Simulation summary

formula	symmetry	functional	cell volume per atom [Å3/atom]	expt.
CdCr2Se4 spinel	-	revPBE	23.5	volume 22.12 Å³/atom (diffraction)
L12 ZrRh3	#221	r²SCAN+D4	15.0	volume 14.68 Å³/atom (diffraction)
Ta3N5	Cmcm	DFT (PBEsol)	12.7	volume 12.73 Å³/atom (diffraction)
BaMnO3	#186	DFT (PBE)	13.8	BaMnO3 (P63/mmc): volume 13.03 Å³/atom (diffraction)